Q: What does r2SCAN+rVV10 give for V2B3 in Cmcm (+3% uniaxial strain along [100])?
A: The computed Eg is 0.00 eV.

Task: estimate the r2SCAN+rVV10 result for Zn3Sn2SiP6 in C2 (on the lattice of Zn3SiGe2P6).
Answer: computed Eg 1.10 eV

Q: What does PBEsol give for MgPdSr in P-6m2, no. 187?
A: The computed Eg is 0.00 eV.

Task: estimate the r2SCAN result for Pd3Rh in I4/mmm, no. 139.
Answer: computed Eg 0.00 eV

Q: What does LDA give for 2H-SnS2 in P-3m1 (-0.8% uniaxial strain along [11-20])?
A: The computed Eg is 1.22 eV.
When unstrained SnS2 (P-3m1) is measured, the band gap is 2.2 eV (298 K, direct).

Q: What does HSE06 give for InGa3P4 in P3m1 (-3.6% biaxial strain in the (10-10) plane)?
A: The computed Eg is 1.23 eV.

Task: estimate the HSE06 result for AgCNS in C2/c, no. 15 (4 GPa).
Answer: computed Eg 2.97 eV
Experiment gives AgCNS (C2/c) a band gap of 3.4 eV (powder, nanostructure, diffuse reflectance).

Task: estimate the r2SCAN+D3(BJ) result for α-NaAlO2 in R-3m.
Answer: computed Eg 6.13 eV

Task: estimate the HSE06 result for GeNi2PdSi2 in P4mm, no. 99.
Answer: computed Eg 0.00 eV

Q: What does HSE06 give for LaSiSn2Zn in I4mm, no. 107?
A: The computed Eg is 0.00 eV.

Task: estimate the PBEsol result for AuCu2SbS4 in I-42m (-1% uniaxial strain along [001]).
Answer: computed Eg 0.00 eV

Task: estimate the HSE06 result for CdZn3S3Te in Cm (-1.5% uniaxial strain along [100]).
Answer: computed Eg 1.27 eV

Q: What does HSE06 give for ClLiO2 in C2/c, no. 15?
A: The computed Eg is 4.12 eV.

Task: estimate the HSE06 result for GePt5 in P-1, no. 2.
Answer: computed Eg 0.00 eV

Task: estimate the BLYP result for AgCdNaS4Sn in I-4, no. 82.
Answer: computed Eg 0.71 eV

Task: estimate the HISS result for Cu2GeO2 in C2/c, no. 15.
Answer: computed Eg 3.07 eV